With rVV10, we obtain for monoclinic C10H6Tl2F4N4 in C2/m, #12 (under an applied pressure of 1 GPa) a calculated band gap of 1.3 eV. With r²SCAN+rVV10, we obtain for FeI3 in P-31m a bulk modulus of 14 GPa. Calculations on orthorhombic As7Lu2SbSc6 in Imm2, #44 (+2% [010] uniaxial strain) with r2SCAN yield a volume of 22 Å³/atom. Calculations on trigonal Li14Mn2O9 in P-3, #147 (+3% (0001) biaxial strain) with PBEsol yield a largest spin moment on one atom of 3.810 μB, an energy relative to the unstrained cell of 6.973 meV/atom and a mean in-plane stress, positive in tension of 3.897 GPa. Calculations on triclinic C10H3Br2Cl2IN2 in P1, #1 (under an applied pressure of 2 GPa) with PBEsol+D3(BJ) yield a calculated band gap of 2.8 eV. With SCAN+rVV10, we obtain for rhombohedral CuPt3Si6 in R-3m, #166 (remark: doubtful: it includes the strain energy of another functional's geometry) a formation energy of -0.5 eV/atom. Calculations on monoclinic NiPd2RuSi4 in Pm, #6 (+0.5% [010] uniaxial strain) with r2SCAN yield a longest distance from Ru to its first shell of neighbours of 2.509 Å and a mean transverse strain of -0.156 %. Calculations on BaPdO3 in P63mc with MGGAC (remark: doubtful) yield a hole mass (harmonic mean over directions) of 3.483 m_e. With LDA, we obtain for tetragonal Co6PdPt in P4/mmm, #123 a density of states within about 0.2 eV of the Fermi level of 1.161 states/eV per atom, a spin polarisation near the Fermi level of -70.56 % and a largest spin moment on one atom of 1.809 μB. Calculations on cubic CoRhTa4 in F-43m, #216 with PBEsol (remark: not the ground state; doubtful; without LO-TO splitting) yield a highest zone-center phonon frequency of 326 cm-1. Calculations on orthorhombic Mg2N4PV in Fmm2, #42 with vdW-DF-C09 (remark: doubtful: it includes the strain energy of another functional's geometry) yield a formation energy of -1.1 eV/atom. With HSE06, we obtain for trigonal F6RaRb in P3, #143 a calculated band gap of 0.0 eV. Calculations on beta-Sn in I41/amd with optB86b-vdW yield a volume of 28 Å³/atom. Measurements on it find a volume of 27.06 Å³/atom (298 K, diffraction). With HSE06, we obtain for monoclinic BiMn2Na3O6 in C2, #5 a volume of 12 Å³/atom. Calculations on rhombohedral BiNbO6Sn2 in R3, #146 (+3% [11-20] uniaxial strain) with HSE06 (remark: doubtful) yield a mean electron effective mass of 1.01 m_e. Calculations on rhombohedral Br6Li2Pd in R-3, #148 with rev-vdW-DF2 (remark: without LO-TO splitting) yield a highest zone-center phonon frequency of 274 cm-1.